{"formula": "hexagonal YAlO3", "sg": "P63/mmc", "xc": "PET-OMat-S (machine-learned potential)", "atomic volume [Å³ per atom]": 12, "experiment": "volume = 12.34 Å³/atom (diffraction)"}